vdW-DF2 predicts that GaAl$_2$BN$_4$ in I$\bar{4}$2m (-1% biaxial strain in the (001) plane) has a cell volume per atom of 10 A^3/atom.
DFT-PBEsol gives KIrS$_2$ in P$\bar{3}$m1 a cell volume per atom of 20 A^3/atom.
PET-OMAD-S (machine-learned potential) gives Y$_2$ZnGa$_3$ in P3m1 a cell volume per atom of 19 A^3/atom.
DFT (r2SCAN) gives Cs$_3$Ag$_3$P$_2$ in R$\bar{3}$m a cell volume per atom of 32 A^3/atom.
DFT (LDA) predicts that SiSn in P63mc (-1% biaxial strain in the (0001) plane) has a cell volume per atom of 26 A^3/atom.
DFT (LDA) predicts that Ti$_2$PtSi$_2$ in Immm has a cell volume per atom of 14 A^3/atom.
MACE-MPA-0 (machine-learned potential) predicts that Ca$_2$HgGe in Fm$\bar{3}$m has a cell volume per atom of 26 A^3/atom.
DFT (r2SCAN) gives ordered Zn$_{0.5}$Hg$_{0.5}$SnP$_{1.5}$Sb$_{0.5}$ in P1 a cell volume per atom of 26 A^3/atom.
SG4 predicts that Al$_6$N$_3$PAs$_2$ in P31m has a cell volume per atom of 15 A^3/atom.
DFT (r2SCAN) gives SnGe$_4$C in I$\bar{4}$m2 a cell volume per atom of 21 A^3/atom.
In experiments on unstrained Rb2TeO3 (C2/m), the volume is 22.73 Å³/atom (diffraction). DFT (r2SCAN) predicts that rubidium tellurite in P321 (+0.75% biaxial strain in the (0001) plane) has a cell volume per atom of 23 A^3/atom.
Experimentally, Br (Cmce) at ambient pressure has a volume of 32.25 Å³/atom (80 K, diffraction). SevenNet-0+D3(BJ) (machine-learned potential) predicts that Br in Fmmm (at 2 GPa) (remark: doubtful: it relaxed to a cell whose proportions differ from the given one's by over 8%) has a cell volume per atom of 28 A^3/atom.
vdW-DF predicts that LuScS$_2$BrCl in Pmm2 has a cell volume per atom of 27 A^3/atom.
HSE12s gives Zr$_2$InN in R$\bar{3}$m a cell volume per atom of 17 A^3/atom.
DFT-PBEsol gives ordered La$_2$S$_2$Te$_{0.5}$Se$_{0.5}$ in C2/m a cell volume per atom of 33 A^3/atom.
HISS+SOC predicts that KIrSe$_2$ in R3m has a cell volume per atom of 23 A^3/atom.
In experiments on Ti2Se (Pnnm), the volume is 16.46 Å³/atom (diffraction). DFT (r2SCAN) predicts that Ti$_2$Se in P4/nmm has a cell volume per atom of 19 A^3/atom.
hybrid DFT (HSE06) predicts that InAl$_2$P$_2$As in I$\bar{4}$m2 (-3% biaxial strain in the (110) plane) has a cell volume per atom of 22 A^3/atom.
DFT-PBEsol gives CdZnSSe in Cm a cell volume per atom of 23 A^3/atom.
PET-OMat-S (machine-learned potential) predicts that Zn$_3$S$_2$Te in I$\bar{4}$m2 has a cell volume per atom of 23 A^3/atom.
DFT (LDA) predicts that ordered Mg$_{0.5}$Cd$_{0.5}$S in Pmmn has a cell volume per atom of 18 A^3/atom.
TPSS gives Ag$_6$SbAsO$_8$ in P23 a cell volume per atom of 15 A^3/atom.
PET-OMAD-S (machine-learned potential) predicts that RhAl$_7$ in P4/mmm has a cell volume per atom of 15 A^3/atom.
DFT (r2SCAN) predicts that BaCuAl$_2$ in R$\bar{3}$m has a cell volume per atom of 25 A^3/atom.
DFT (r2SCAN) gives ZrTiMoN3 in Imm2 a cell volume per atom of 11 A^3/atom.
DFT-PBEsol gives MgSn$_2$Se$_2$Te in P3m1 a cell volume per atom of 26 A^3/atom.
MS0 gives TaGeSi in Cmmm a cell volume per atom of 15 A^3/atom.
r²SCAN+D3(BJ) gives SiGeBi2Se6 in P31m a cell volume per atom of 28 A^3/atom.
DFT (LDA) predicts that WSn2S5Te in P3m1 has a cell volume per atom of 20 A^3/atom.
GFN1-xTB (tight binding) gives ordered In$_{0.25}$Ga$_{0.75}$P$_{0.25}$As$_{0.75}$ in R3m (+3% uniaxial strain along [1-100]) a cell volume per atom of 24 A^3/atom.
hybrid DFT (HSE06) predicts that Ca2Co2BSi in Immm has a cell volume per atom of 18 A^3/atom.
SevenNet-l3i5 (machine-learned potential) gives W$_3$Fe in Fm$\bar{3}$m (remark: not the ground state) a cell volume per atom of 15 A^3/atom.